orthorhombic ordered PbS<sub>0.25</sub>Se<sub>0.75</sub> in #25, started as Pmm2 | LDA | bulk modulus K 56 GPa
cubic AuTi in #221, on the lattice of TiFe | TPSS | density of electronic states g(E) within roughly 0.2 eV on either side of the Fermi level 1.257 states/eV per atom | average Fermi velocity 3.934 10⁵ m/s | highest spin moment of any atom 0.000 μ_B; vs experimental value: unstrained AuTi (orthorhombic Pmma): ordered moment 0.15 μB (for Ti, neutron diffraction)
L10 FeNi, -1.5% biaxial strain in the (100) plane | EAM (force field) | V/N 11 A^3/atom; vs experimental value: unstrained FeNi (P4/mmm): volume 11.49 Å³/atom (diffraction)
rhombohedral BiRuSc<sub>2</sub>O<sub>6</sub> in #146 | r²SCAN | net magnetic moment μ 0.1 μB per atom
orthorhombic Mo<sub>2</sub>W in #69 | CHGNet 0.3.0 (machine-learned potential) | V/N 16 A^3/atom
hexagonal Ag<sub>3</sub>Cu<sub>3</sub>Ni<sub>2</sub> in #187 | PBE | density of electronic states g(E) within roughly 0.2 eV on either side of the Fermi level 0.506 states/eV per atom
δ1-MoN | PBE | V/N 10 A^3/atom; vs experimental value: MoN (P63mc): volume 10.01 Å³/atom (diffraction)
orthorhombic Ni<sub>3</sub>CoSi<sub>2</sub> in #26 | SevenNet-0 (machine-learned potential) (remark: without LO-TO splitting) | highest optical phonon frequency at Γ 376 1/cm
Ni | PBE | density of electronic states g(E) within roughly 0.2 eV on either side of the Fermi level 1.679 states/eV per atom | average Fermi velocity 2.870 10⁵ m/s | spin polarisation near the Fermi level -79.75 % | highest spin moment of any atom 0.635 μ_B; vs experimental value: ordered moment 0.6 μB (for Ni, reduced to saturation at 0 K)
trigonal Mg<sub>2</sub>Cd<sub>2</sub>S<sub>3</sub>Te in #156 | optB88-vdW | V/N 27 A^3/atom
trigonal Te in #152, -1.6% biaxial strain in the (0001) plane | PBE+D3 | computed energy band gap 0.0 eV; vs experimental value: unstrained Te (P3121): band gap 0.34 eV (crystalline Te)
hexagonal close-packed Y | LDA | density of electronic states g(E) within roughly 0.2 eV on either side of the Fermi level 1.896 states/eV per atom | average Fermi velocity 2.995 10⁵ m/s